Simulation summary

Formula & Symmetry & System & Theory & Remark & Result & experiment \\
\hline
OsCaSrH$_{6}$ & F$\bar{4}$3m, cubic & Re substituting for Os, 1 in 4 & MACE-MPA-0 (machine-learned potential) & - & ΔE$_{sub}$ 1.55 eV & - \\
NiO & R-3m & Cr substituting for Ni, 1 in 14 & WC & doubtful: the moment doesn't fit the electron count, so bands are partly filled on this k-mesh & net spin magnetic moment per cell 1.559 Bohr magnetons; largest local magnetic moment (spin contribution) 2.558 Bohr magnetons & - \\
RuNiSi2 & Pmn21 & Al substituting for Si (site 2 of 2), 12.5% Al & mBJ & - & calculated occupied-unoccupied gap 0.000 eV & - \\
Ba4ZrO6 & R-3c & - & PW91 & doubtful: it includes the strain energy of another functional's geometry & ΔE$_{f}$ -2.95 eV atom⁻¹ & - \\
AgKO$_{2}$ & P2$_{1}$/c, monoclinic & - & PBEsol & - & m$_{h}$* (harmonic average over directions) 1.465 m_e; shear modulus (VRH average) 27.93 GPa; aggregate Young's modulus Y (VRH) 72.93 GPa; Poisson's ratio (Voigt–Reuss–Hill average) 0.306; longitudinal acoustic velocity (polycrystalline average) 4.494 km s⁻¹ & - \\
CuSnO2 & I4mm & (100) surface, 3.8 Å film & PBEsol & - & average nearest-neighbor distance 1.967 Å; distance between the top and bottom atomic planes of the slab 3.256 Å; shortest interatomic distance d$_{min}$ 1.921 Å & - \\
Hg$_{2}$PBr & R3m, rhombohedral & 2D sheet, 3 layers & PBE+D3(BJ) & - & average nearest-neighbor distance 2.579 Å; separation of the outermost nuclei along the surface normal 18.73 Å; mean spacing of neighbouring layers 7.336 Å & - \\
tetragonal rutile SnO$_{2}$ & - & (001) surface plane, 6.4 Å film & HSE06@PBE & - & calculated E$_{g}$^dir 2.428 eV & SnO2 (P42/mnm): band gap 3.5 eV (n-type electrode) \\
Pb4SnSeTe4 & Imm2 & (100) surface, 9.1 Å film & HSE06 & - & calculated E$_{g}$^dir 1.233 eV & - \\
ZnCuSrGe$_{2}$ & I$\bar{4}$m2, tetragonal & (100) surface plane, 4.2 Å film & PBEsol & - & average nearest-neighbor distance 2.584 Å; distance between the top and bottom atomic planes of the slab 2.647 Å; shortest interatomic distance d$_{min}$ 2.423 Å & - \\
alpha-CaF$_{2}$ & - & (311) surface plane, 9.7 Å film & PET-MAD-S 1.6 (machine-learned potential) & - & surface formation energy 1.11 J m⁻² & CaF2 (Fm-3m): surface energy 0.45 J/m² (298 K) \\
SnCSi$_{10}$ & Pm, monoclinic & - & HSE06 & doubtful: the step to a band edge, which was taken from another method's bands, may not hold here & calculated band gap E$_{g}$ 0.00 eV & - \\
CaAg & Cmcm & - & WC & - & N(E) within ~0.2 eV of E$_{F}$ 0.577 states/eV per atom; average Fermi velocity 5.381 10⁵ m/s & - \\
AlInPAs & P3m1, trigonal & (11$\bar{2}$0) surface plane, 6.1 Å film & PBE+D3(BJ) & - & calculated band gap E$_{g}$ 1.08 eV & - \\
CdHg5Te6 & P1 & Ag substituting for Hg (site 2 of 5), 1 in 10 & PET-OMat-S (machine-learned potential) & - & ΔE$_{sub}$ 0.32 eV & - \\
hexagonal InN & - & - & PBEsol & - & average volume per atom 15.4 Å³ per atom & volume 15.39 Å³/atom (diffraction) \\
GaN & P6$_{3}$mc, hexagonal & neutral N vacancy, under +3.6% of biaxial strain in the (0001) plane, 36-atom cell, N-rich & PET-OMat-S (machine-learned potential) & - & E$_{f}$ 2.79 eV & - \\
YAl3N4 & Cmmm & - & MACE-MPA-0 (machine-learned potential) & - & average volume per atom 10.1 Å³ per atom & - \\
wurtzite GaP & P6$_{3}$mc, hexagonal & (10$\bar{1}$0) surface plane, 13.4 Å film & WC & doubtful: it includes the strain energy of another functional's geometry & surface formation energy 0.74 J m⁻² & GaP (zinc-blende, F-43m): surface energy 1.9 J/m² ((110) face) \\
3C-SiC & F$\bar{4}$3m, cubic & (110) surface plane, 15.5 Å film, hydrogen-capped & PET-OMat-S+D3(BJ) (machine-learned potential) & - & E$_{surf}$ with the bulk solid and H$_{2}$ molecules as reference states 0.113 J m⁻² & - \\
WSTe & Cm, monoclinic & 2D sheet, 2 layers & PBE+D3(BJ) & doubtful & CBM depth below vacuum 3.26 eV & - \\
SnGeCr$_{2}$Te$_{6}$ & - & 2D sheet & PBEsol & doubtful & CBM depth below vacuum 4.77 eV & - \\
Sc2InN3 & P-3m1 & (10-10) surface, 11.1 Å film & r2SCAN & - & surface formation energy 3.05 J m⁻² & - \\
CoVSi & F$\bar{4}$3m, cubic & (110) surface plane, 11.5 Å film & LDA & doubtful: it includes the strain energy of another functional's geometry & surface formation energy 3.06 J m⁻² & - \\